Computed values

In experiments on TmIn3 (Pm-3m), a = 4.455 Å (diffraction). Within PBE, AuCu3-type TmIn3 is found to have a length of lattice vector a of 4.624 angstrom.

Experimentally, Cu3N (Pm-3m) has a = 3.814 Å (diffraction). Within r²SCAN+D4, Cu3N (Pm-3m) is found to have a length of lattice vector a of 3.774 angstrom.

As measured, Ba5(BO3)3F (Pnma) has a = 7.608, b = 14.83, c = 10.287 Å (orthorhombic, Sr5(BO3)3F type, Pnma setting, X-ray diffraction, on the paper's own axes). Within LAK, Ba5(BO3)3F (Pnma, #62) is found to have a length of lattice vector a of 7.664 angstrom, a lattice constant b of 15.021 angstrom and a unit-cell parameter c of 10.375 angstrom.

As measured, Dy2S3 (Pnma) has a = 10.624, b = 3.866, c = 10.444 Å (X-ray diffraction, on the paper's own axes). Within r2SCAN, Dy2S3 (Pnma) is found to have a length of lattice vector a of 7.307 angstrom, a lattice constant b of 3.875 angstrom and a unit-cell parameter c of 15.170 angstrom.

Measurements on Sc5Si3 (P63/mcm) find a = 7.861, c = 5.812 Å (Mn5Si3 type). Sc5Si3 (P63/mcm) was studied in SCAN, where its length of lattice vector a equals 7.873 angstrom and its unit-cell parameter c equals 5.818 angstrom.

In experiments on YbS (Fm-3m), a = 5.677 Å (diffraction). Within PBEsol, rock-salt YbS (Fm-3m) is found to have a length of lattice vector a of 5.465 angstrom.

In experiments on Na2S2 (P63/mmc), a = 4.494, c = 10.228 Å (X-ray rotation and powder photographs). β-Na2S2 was studied in r²SCAN+D3, where its length of lattice vector a equals 4.415 angstrom and its unit-cell parameter c equals 10.077 angstrom.

When TiSi2 (Fddd) is measured, a = 4.8, b = 8.27, c = 8.55 Å (quoted from Rosenkranz and Frommeyer, on the paper's own axes). C54 TiSi2 (Fddd) was studied in PBE+D3, where its length of lattice vector a equals 4.732 angstrom, its lattice constant b equals 8.126 angstrom and its unit-cell parameter c equals 8.467 angstrom.

Experiment gives Ag8SiS6 (Pna21) a = 15.024, b = 7.428, c = 10.533 Å (diffraction, on the paper's own axes). orthorhombic Ag8SiS6 was studied in SCAN (remark: it relaxed far from the starting structure), where its length of lattice vector a equals 15.035 angstrom, its lattice constant b equals 7.458 angstrom and its unit-cell parameter c equals 10.522 angstrom.

Measurements on NaMnF3 (Pnma) find a = 5.747, b = 8.004, c = 5.548 Å (diffraction, on the paper's own axes). perovskite NaMnF3 was studied in vdW-DF-cx, where its length of lattice vector a equals 5.784 angstrom, its lattice constant b equals 8.009 angstrom and its unit-cell parameter c equals 5.541 angstrom.

As measured, UB4 (P4/mbm) has a = 7.08, c = 3.978 Å (ThB4 type, X-ray diffraction). Within PBE, UB4 (P4/mbm, #127) is found to have a length of lattice vector a of 7.019 angstrom and a unit-cell parameter c of 3.946 angstrom.

Experimentally, NiTa2O6 (P42/mnm) has a = 4.71, c = 9.12 Å (tetragonal, FeTa2O6 type). Within PBEsol, trirutile NiTa2O6 is found to have a length of lattice vector a of 4.726 angstrom and a unit-cell parameter c of 9.006 angstrom.

In experiments on Ru2Si3 (Pbcn), a = 10.991, b = 8.905, c = 5.495 Å (diffraction, on the paper's own axes). orthorhombic Ru2Si3 was studied in HSE06+D3, where its length of lattice vector a equals 10.868 angstrom, its lattice constant b equals 8.823 angstrom and its unit-cell parameter c equals 5.446 angstrom.

Within PBE, BiVO2(SeO3)2 (P21/c) (remark: it relaxed far from the starting structure) is found to have a length of lattice vector a of 7.107 angstrom, a lattice constant b of 7.225 angstrom, a unit-cell parameter c of 28.353 angstrom and a β angle of 88.59 degrees.

Experiment gives ThOTe (P4/nmm) a = 4.118, c = 7.549 Å (PbFCl type). Within PBE, ThOTe (P4/nmm, #129) is found to have a length of lattice vector a of 4.136 angstrom and a unit-cell parameter c of 7.723 angstrom.

Measurements on K2Ca(CO3)2 (R-3m) find a = 5.38, c = 18.12 Å (X-ray diffraction). bütschliite K2Ca(CO3)2 was studied in BLYP, where its length of lattice vector a equals 5.470 angstrom and its unit-cell parameter c equals 18.939 angstrom.